Simulation summary

We ran BLYP on L12 Fe$_{3}$Ge (-1.6% biaxial strain in the (001) plane) and found that its density of states within about 0.2 eV of the Fermi level is 0.827 states/eV per atom, its mean Fermi velocity is 2.426 10⁵ m/s, its spin polarisation near the Fermi level is -49.73 %, its largest spin moment on one atom is 2.220 μB, its energy relative to the unstrained cell is 3.277 meV/atom and its mean in-plane stress, positive in tension is -2.716 GPa. In experiments on unstrained Fe3Ge (Pm-3m), the ordered moment is 2.2 μB (for Fe, magnetization and Mossbauer spectroscopy).
When zinc blende indium phosphide (F$\bar{4}$3m) (-1% biaxial strain in the (110) plane) is calculated with LDA+SOC (remark: without LO-TO splitting), the highest zone-center phonon frequency is 310 cm⁻¹. Measurements on unstrained InP (zinc blende, F-43m) find a highest zone-centre phonon of 302 cm⁻¹ (confocal micro-Raman).
We ran PET-OMAD-S (machine-learned potential) on SrBePH (P3m1) (on the lattice of CaBePH) (remark: without LO-TO splitting) and found that its highest zone-center phonon frequency is 1441 cm⁻¹.
When ZnGa$_{2}$STe$_{2}$Se (P1) (+1.6% biaxial strain in the (100) plane) is calculated with r²SCAN (remark: without LO-TO splitting), the highest zone-center phonon frequency is 310 cm⁻¹.
We ran LDA on ordered HgSe$_{0.5}$Te$_{0.5}$ (Pmn2$_{1}$) (remark: doubtful: it includes the strain energy of another functional's geometry) and found that its formation energy is -0.17 eV per atom.
We ran rigid-ion Morse (force field) on BaZn$_{2}$O$_{3}$ (Immm) (remark: doubtful: it relaxed to a cell whose proportions differ from the given one's by over 8%) and found that its shear modulus (Hill average) is 49.66 GPa, its Young's modulus (Hill average) is 131.1 GPa, its Poisson's ratio (Hill average) is 0.320, its longitudinal speed of sound in a polycrystal is 5.260 km/s, its transverse speed of sound in a polycrystal is 2.704 km/s and its elastic Debye temperature is 384.6 K.
We ran r²SCAN on Ir$_{2}$PdSi$_{2}$ (P4/mbm) and found that its formation energy is -0.57 eV per atom.
We ran r²SCAN on RbLaTl2Br6 (R3) (remark: without LO-TO splitting) and found that its highest zone-center phonon frequency is 153 cm⁻¹.